Crystal & Symmetry & System & measured & Method & Result \\
\hline
LiGeBO4 & #82 & - & - & r2SCAN, harmonic & lowest zone-centre optical mode frequency calculated with r2SCAN (negative if imaginary) 242 cm⁻¹; r2SCAN maximum zone-center phonon frequency without the nonanalytic correction 924 cm⁻¹; lowest r2SCAN phonon frequency at zone-boundary points q = G/2 (negative if imaginary) 94 cm⁻¹; r2SCAN most negative phonon frequency (0 if no imaginary modes) 0 cm⁻¹; highest r2SCAN phonon frequency 1095 cm⁻¹; centre of gravity of the r²SCAN vibrational density of states 530 cm⁻¹ \\
rock-salt-derived NbMg2N3 & #12 & - & - & r2SCAN, harmonic & lowest zone-centre optical mode frequency calculated with r2SCAN (negative if imaginary) -81 cm⁻¹; r2SCAN maximum zone-center phonon frequency without the nonanalytic correction 706 cm⁻¹; lowest r2SCAN phonon frequency at zone-boundary points q = G/2 (negative if imaginary) -116 cm⁻¹; r2SCAN most negative phonon frequency (0 if no imaginary modes) -116 cm⁻¹; highest r2SCAN phonon frequency 728 cm⁻¹ \\
monocalcium aluminate (CaAl2O4) & #11 & - & - & r2SCAN, harmonic & lowest zone-centre optical mode frequency calculated with r2SCAN (negative if imaginary) 157 cm⁻¹; r2SCAN maximum zone-center phonon frequency without the nonanalytic correction 756 cm⁻¹; lowest r2SCAN phonon frequency at zone-boundary points q = G/2 (negative if imaginary) 76 cm⁻¹; r2SCAN most negative phonon frequency (0 if no imaginary modes) 0 cm⁻¹; highest r2SCAN phonon frequency 843 cm⁻¹; centre of gravity of the r²SCAN vibrational density of states 444 cm⁻¹ \\
pentacalcium trialuminate (Ca5Al6O14) & #36 & - & - & r2SCAN, harmonic & lowest zone-centre optical mode frequency calculated with r2SCAN (negative if imaginary) 68 cm⁻¹; r2SCAN maximum zone-center phonon frequency without the nonanalytic correction 916 cm⁻¹; lowest r2SCAN phonon frequency at zone-boundary points q = G/2 (negative if imaginary) 43 cm⁻¹; r2SCAN most negative phonon frequency (0 if no imaginary modes) 0 cm⁻¹; highest r2SCAN phonon frequency 945 cm⁻¹; centre of gravity of the r²SCAN vibrational density of states 419 cm⁻¹ \\
Ga11ZnCo4 & #10 & - & - & r2SCAN, harmonic & lowest zone-centre optical mode frequency calculated with r2SCAN (negative if imaginary) 52 cm⁻¹; r2SCAN maximum zone-center phonon frequency without the nonanalytic correction 334 cm⁻¹; lowest r2SCAN phonon frequency at zone-boundary points q = G/2 (negative if imaginary) 32 cm⁻¹; r2SCAN most negative phonon frequency (0 if no imaginary modes) 0 cm⁻¹; highest r2SCAN phonon frequency 336 cm⁻¹; centre of gravity of the r²SCAN vibrational density of states 167 cm⁻¹ \\
MoSc2O6 & #136 & - & - & r2SCAN, harmonic & lowest zone-centre optical mode frequency calculated with r2SCAN (negative if imaginary) 43 cm⁻¹; r2SCAN maximum zone-center phonon frequency without the nonanalytic correction 831 cm⁻¹; lowest r2SCAN phonon frequency at zone-boundary points q = G/2 (negative if imaginary) 22 cm⁻¹; r2SCAN most negative phonon frequency (0 if no imaginary modes) 0 cm⁻¹; highest r2SCAN phonon frequency 831 cm⁻¹; centre of gravity of the r²SCAN vibrational density of states 372 cm⁻¹ \\
Al2Si2O7 & #15 & - & - & r2SCAN, harmonic & lowest zone-centre optical mode frequency calculated with r2SCAN (negative if imaginary) 130 cm⁻¹; r2SCAN maximum zone-center phonon frequency without the nonanalytic correction 1130 cm⁻¹; lowest r2SCAN phonon frequency at zone-boundary points q = G/2 (negative if imaginary) 97 cm⁻¹; r2SCAN most negative phonon frequency (0 if no imaginary modes) 0 cm⁻¹; highest r2SCAN phonon frequency 1182 cm⁻¹; centre of gravity of the r²SCAN vibrational density of states 539 cm⁻¹ \\
Sn3NiY3 & #44 & element: Sn & - & r2SCAN+rVV10, harmonic & lowest zone-centre optical mode frequency calculated with r2SCAN (negative if imaginary) 41 cm⁻¹; r2SCAN maximum zone-center phonon frequency without the nonanalytic correction 263 cm⁻¹; lowest r2SCAN phonon frequency at zone-boundary points q = G/2 (negative if imaginary) 23 cm⁻¹; r2SCAN most negative phonon frequency (0 if no imaginary modes) 0 cm⁻¹; highest r2SCAN phonon frequency 266 cm⁻¹; centre of gravity of the r²SCAN vibrational density of states 124 cm⁻¹ \\
Nb2Ti2SrO6 & #123 & - & - & r2SCAN, harmonic & lowest zone-centre optical mode frequency calculated with r2SCAN (negative if imaginary) 73 cm⁻¹; r2SCAN maximum zone-center phonon frequency without the nonanalytic correction 646 cm⁻¹; lowest r2SCAN phonon frequency at zone-boundary points q = G/2 (negative if imaginary) -133 cm⁻¹; r2SCAN most negative phonon frequency (0 if no imaginary modes) -133 cm⁻¹; highest r2SCAN phonon frequency 725 cm⁻¹ \\
AgCu2TaS4 & P-42m & - & - & r2SCAN, harmonic & lowest zone-centre optical mode frequency calculated with r2SCAN (negative if imaginary) 55 cm⁻¹; r2SCAN maximum zone-center phonon frequency without the nonanalytic correction 414 cm⁻¹; lowest r2SCAN phonon frequency at zone-boundary points q = G/2 (negative if imaginary) 26 cm⁻¹; r2SCAN most negative phonon frequency (0 if no imaginary modes) 0 cm⁻¹; highest r2SCAN phonon frequency 414 cm⁻¹; centre of gravity of the r²SCAN vibrational density of states 198 cm⁻¹ \\
Sn2InTe3 & #164 & - & - & r2SCAN+rVV10, harmonic & lowest zone-centre optical mode frequency calculated with r2SCAN (negative if imaginary) 60 cm⁻¹; r2SCAN maximum zone-center phonon frequency without the nonanalytic correction 131 cm⁻¹; lowest r2SCAN phonon frequency at zone-boundary points q = G/2 (negative if imaginary) 22 cm⁻¹; r2SCAN most negative phonon frequency (0 if no imaginary modes) 0 cm⁻¹; highest r2SCAN phonon frequency 132 cm⁻¹; centre of gravity of the r²SCAN vibrational density of states 80 cm⁻¹ \\
LaGa2 & P6/mmm & element: Ga & - & r2SCAN, harmonic & lowest zone-centre optical mode frequency calculated with r2SCAN (negative if imaginary) 60 cm⁻¹; r2SCAN maximum zone-center phonon frequency without the nonanalytic correction 246 cm⁻¹; lowest r2SCAN phonon frequency at zone-boundary points q = G/2 (negative if imaginary) 36 cm⁻¹; r2SCAN most negative phonon frequency (0 if no imaginary modes) 0 cm⁻¹; highest r2SCAN phonon frequency 247 cm⁻¹; centre of gravity of the r²SCAN vibrational density of states 128 cm⁻¹ \\
LaHBr2 & #194 & - & - & r2SCAN+rVV10, harmonic & lowest zone-centre optical mode frequency calculated with r2SCAN (negative if imaginary) 19 cm⁻¹; r2SCAN maximum zone-center phonon frequency without the nonanalytic correction 1019 cm⁻¹; lowest r2SCAN phonon frequency at zone-boundary points q = G/2 (negative if imaginary) 13 cm⁻¹; r2SCAN most negative phonon frequency (0 if no imaginary modes) 0 cm⁻¹; highest r2SCAN phonon frequency 1124 cm⁻¹; centre of gravity of the r²SCAN vibrational density of states 322 cm⁻¹ \\
ytterbium(II) bromide (YbBr2) & #225 & - & - & r2SCAN, harmonic & lowest zone-centre optical mode frequency calculated with r2SCAN (negative if imaginary) 79 cm⁻¹; r2SCAN maximum zone-center phonon frequency without the nonanalytic correction 128 cm⁻¹; lowest r2SCAN phonon frequency at zone-boundary points q = G/2 (negative if imaginary) -39 cm⁻¹; r2SCAN most negative phonon frequency (0 if no imaginary modes) -39 cm⁻¹; highest r2SCAN phonon frequency 146 cm⁻¹ \\
lead titanate (PbTiO3) & #148 & - & PbTiO3 (tetragonal perovskite, P4mm): highest zone-centre phonon = 626.8 cm⁻¹ (ceramic, 300 K, unpolarised Raman) & r2SCAN+rVV10, harmonic & lowest zone-centre optical mode frequency calculated with r2SCAN (negative if imaginary) 69 cm⁻¹; r2SCAN maximum zone-center phonon frequency without the nonanalytic correction 696 cm⁻¹; lowest r2SCAN phonon frequency at zone-boundary points q = G/2 (negative if imaginary) 31 cm⁻¹; r2SCAN most negative phonon frequency (0 if no imaginary modes) 0 cm⁻¹; highest r2SCAN phonon frequency 724 cm⁻¹; centre of gravity of the r²SCAN vibrational density of states 325 cm⁻¹ \\
V2TiC2 & #166 & element: C & - & r2SCAN, harmonic & lowest zone-centre optical mode frequency calculated with r2SCAN (negative if imaginary) 158 cm⁻¹; r2SCAN maximum zone-center phonon frequency without the nonanalytic correction 673 cm⁻¹; lowest r2SCAN phonon frequency at zone-boundary points q = G/2 (negative if imaginary) 78 cm⁻¹; r2SCAN most negative phonon frequency (0 if no imaginary modes) 0 cm⁻¹; highest r2SCAN phonon frequency 727 cm⁻¹; centre of gravity of the r²SCAN vibrational density of states 428 cm⁻¹ \\
Si2Se & #63 & - & - & r2SCAN+rVV10, harmonic & lowest zone-centre optical mode frequency calculated with r2SCAN (negative if imaginary) 62 cm⁻¹; r2SCAN maximum zone-center phonon frequency without the nonanalytic correction 530 cm⁻¹; lowest r2SCAN phonon frequency at zone-boundary points q = G/2 (negative if imaginary) 24 cm⁻¹; r2SCAN most negative phonon frequency (0 if no imaginary modes) 0 cm⁻¹; highest r2SCAN phonon frequency 530 cm⁻¹; centre of gravity of the r²SCAN vibrational density of states 274 cm⁻¹ \\
PdY3O & #63 & - & - & r2SCAN, harmonic & lowest zone-centre optical mode frequency calculated with r2SCAN (negative if imaginary) 66 cm⁻¹; r2SCAN maximum zone-center phonon frequency without the nonanalytic correction 302 cm⁻¹; lowest r2SCAN phonon frequency at zone-boundary points q = G/2 (negative if imaginary) 8 cm⁻¹; r2SCAN most negative phonon frequency (0 if no imaginary modes) 0 cm⁻¹; highest r2SCAN phonon frequency 324 cm⁻¹; centre of gravity of the r²SCAN vibrational density of states 152 cm⁻¹ \\
GaInMgTe4 & #82 & - & - & r2SCAN, harmonic & lowest zone-centre optical mode frequency calculated with r2SCAN (negative if imaginary) 55 cm⁻¹; r2SCAN maximum zone-center phonon frequency without the nonanalytic correction 249 cm⁻¹; lowest r2SCAN phonon frequency at zone-boundary points q = G/2 (negative if imaginary) 32 cm⁻¹; r2SCAN most negative phonon frequency (0 if no imaginary modes) 0 cm⁻¹; highest r2SCAN phonon frequency 262 cm⁻¹; centre of gravity of the r²SCAN vibrational density of states 127 cm⁻¹ \\
Pd5Hf & #65 & - & - & r2SCAN, harmonic & lowest zone-centre optical mode frequency calculated with r2SCAN (negative if imaginary) 109 cm⁻¹; r2SCAN maximum zone-center phonon frequency without the nonanalytic correction 201 cm⁻¹; lowest r2SCAN phonon frequency at zone-boundary points q = G/2 (negative if imaginary) 65 cm⁻¹; r2SCAN most negative phonon frequency (0 if no imaginary modes) 0 cm⁻¹; highest r2SCAN phonon frequency 212 cm⁻¹; centre of gravity of the r²SCAN vibrational density of states 136 cm⁻¹ \\
Sc6TeO12 & R-3 & - & - & r2SCAN, harmonic & lowest zone-centre optical mode frequency calculated with r2SCAN (negative if imaginary) 154 cm⁻¹; r2SCAN maximum zone-center phonon frequency without the nonanalytic correction 756 cm⁻¹; lowest r2SCAN phonon frequency at zone-boundary points q = G/2 (negative if imaginary) 81 cm⁻¹; r2SCAN most negative phonon frequency (0 if no imaginary modes) 0 cm⁻¹; highest r2SCAN phonon frequency 767 cm⁻¹; centre of gravity of the r²SCAN vibrational density of states 387 cm⁻¹ \\
InAsTe3 & R3m & element: As & - & r2SCAN+rVV10, harmonic & lowest zone-centre optical mode frequency calculated with r2SCAN (negative if imaginary) 39 cm⁻¹; r2SCAN maximum zone-center phonon frequency without the nonanalytic correction 188 cm⁻¹; lowest r2SCAN phonon frequency at zone-boundary points q = G/2 (negative if imaginary) -14 cm⁻¹; r2SCAN most negative phonon frequency (0 if no imaginary modes) -14 cm⁻¹; highest r2SCAN phonon frequency 189 cm⁻¹ \\
Ir2Zr4N & #227 & - & - & r2SCAN, harmonic & lowest zone-centre optical mode frequency calculated with r2SCAN (negative if imaginary) -52 cm⁻¹; r2SCAN maximum zone-center phonon frequency without the nonanalytic correction 475 cm⁻¹; lowest r2SCAN phonon frequency at zone-boundary points q = G/2 (negative if imaginary) -58 cm⁻¹; r2SCAN most negative phonon frequency (0 if no imaginary modes) -58 cm⁻¹; highest r2SCAN phonon frequency 477 cm⁻¹ \\
chalcopyrite CaGeN2 & - & - & - & r2SCAN, harmonic & lowest zone-centre optical mode frequency calculated with r2SCAN (negative if imaginary) 145 cm⁻¹; r2SCAN maximum zone-center phonon frequency without the nonanalytic correction 785 cm⁻¹; lowest r2SCAN phonon frequency at zone-boundary points q = G/2 (negative if imaginary) -39 cm⁻¹; r2SCAN most negative phonon frequency (0 if no imaginary modes) -39 cm⁻¹; highest r2SCAN phonon frequency 822 cm⁻¹ \\